orthorhombic Nb-Cu-Co-Al compound NbCu₂CoAl₂ (Pmma, #51), ε_[010] = +2%, uniaxial; TM; density of states within about 0.4 eV of the Fermi energy: 0.578 states/eV per atom
cubic Zr-Pd-Cu-In compound ZrPdCuIn (F4̄3m, #216), in the TiPdCuIn lattice; PET-OMat-S (machine-learned potential); arithmetic mean of the Voigt and Reuss shear moduli: 50.47 GPa; VRH Young's modulus: 138.6 GPa; c11: 210.0 GPa; c12: 166.9 GPa; c44: 88.18 GPa; Poisson's ratio (Hill): 0.373
monoclinic PS₃F (Pc, #7), biaxial ε∥ = +1.2%, (100) plane; r2SCAN+D3(BJ); harmonic average of the effective mass of holes over crystal directions: 1.227 m_e; E_strained − E_unstrained: 0.283 meV per atom; mean biaxial stress (tension positive): 0.290 GPa
orthorhombic CdNiO₂ (cadmium nickel oxide) (Pmmm, #47); HSE06; total magnetic moment per atom: 0.00 μB per atom
cubic Nb-Mn-Ir-Al compound NbMnIrAl (F4̄3m, #216); MACE-MPA-0 (machine-learned potential); lowest q = 0 optical phonon frequency ν_opt (minus sign if imaginary): 161.4 cm⁻¹
monoclinic Ca₄Zn₂N₂AsP (Pm, #6); r2SCAN; cell volume per atom: 19.2 Å³ per atom
monoclinic PtMoS₄ (platinum molybdenum sulfide) (C2/m, #12); SCAN; theoretical bandgap energy: 0.00 eV
tetragonal Y-Pd-Bi compound YPd₂Bi (P4/mmm, #123), ordered P4/mmm structure with 33% unlike-atom pairs; TPSS (remark: doubtful: it includes the strain energy of another functional's geometry); energy per atom referenced to the Fm3̄m atomic arrangement: 101.8 meV per atom
tetragonal PbSnO₃ (lead tin oxide) (I4/mcm, #140), biaxial ε∥ = +1.5%, (001) plane; PET-MAD-S 1.6 (machine-learned potential); cell volume per atom: 13.8 Å³ per atom; vs experiment: unstrained PbSnO3 (Fd-3m): volume = 15.39 Å³/atom (diffraction)
Fe3Sn (P63/mmc), spins 120° order; AM05; total magnetic moment per atom: 0.00 μB per atom; vs experiment: Fe3Sn (P63/mmc): net moment = 1.7 μB/atom (at 2 K, by SQUID magnetometry, on a single crystal)
MgIn2S4 (I422), at 4 GPa; TM; median ħω of optical transitions: 5.014 eV
tetragonal Sc-Zn-In compound ScZnIn₂ (P4/mmm, #123); MACE-MPA-0 (machine-learned potential); formation energy per atom: -0.31 eV per atom